Ti$_{2}$SnO$_{6}$ (space group C222, orthorhombic) / optB86b-vdW / computed E$_{g}$^dir 3.540 eV
cubic HfO$_{2}$ (space group Fm$\bar{3}$m, cubic) / DFT-PBE (remark: without LO-TO splitting) / highest phonon wavenumber at q = 0 (without LO–TO splitting) 568 cm⁻¹; vs lab value: HfO2 (P21/c): highest zone-centre phonon 773 cm⁻¹ (Raman scattering)